ScMnCo (Imma)
functional: optB88-vdW
remark: not the ground state; doubtful: it includes the strain energy of another functional's geometry
enthalpy of formation: -0.32 eV/atom

Heusler MnCo2Si (Fm-3m, #225)
functional: MACE-MPA-0 (machine-learned potential)
enthalpy of formation: -0.45 eV/atom
lab value: formation enthalpy -169 kJ/mol (at 298 K, by direct synthesis calorimetry)

monoclinic ZrPtS4 (P2/c, #13)
functional: r²SCAN+D3(BJ)-ATM
remark: doubtful: it includes the strain energy of another functional's geometry
enthalpy of formation: -1.10 eV/atom

A15 Cr3Pt (Pm-3n), started as P42/mmc
functional: SevenNet-l3i5 (machine-learned potential)
enthalpy of formation: -0.10 eV/atom

trigonal AuGaSe2 (P3m1, #156)
functional: r²SCAN
remark: doubtful: it includes the strain energy of another functional's geometry
enthalpy of formation: -0.25 eV/atom

PtAgCuAl (Pmmm)
functional: PET-OMat-S (machine-learned potential)
enthalpy of formation: -0.37 eV/atom

SrMg2PAs (P4mm)
functional: PET-OMAD-S (machine-learned potential)
enthalpy of formation: -0.83 eV/atom

trigonal Pt4NiGe5 (P3m1, #156)
functional: PBEsol
remark: doubtful: it includes the strain energy of another functional's geometry
enthalpy of formation: -0.33 eV/atom

rhombohedral ordered GaP0.2Sb0.8 (R3m, #160)
functional: PBE+D3
remark: doubtful: it includes the strain energy of another functional's geometry
enthalpy of formation: -0.17 eV/atom

tetragonal ordered Sn0.25Ge0.75 (P-4m2, #115)
functional: revPBE
enthalpy of formation: 0.04 eV/atom

Ag2CdGeSe4 (Aem2)
functional: PBEsol
enthalpy of formation: -0.26 eV/atom

orthorhombic GeTaCSn (Pmm2, #25)
functional: PBE
enthalpy of formation: 0.55 eV/atom

tetragonal C5SnN8 (I-4, #82)
functional: PBE
remark: doubtful: it includes the strain energy of another functional's geometry
enthalpy of formation: 0.60 eV/atom

orthorhombic Ba3Mg2Hf3Bi10 (Amm2, #38)
functional: PBE
enthalpy of formation: -0.24 eV/atom

ScNbO4 (P-4m2)
functional: PW91
enthalpy of formation: -2.98 eV/atom

Na2ZnGeO4 (Pmm2)
functional: PBEsol
enthalpy of formation: -1.56 eV/atom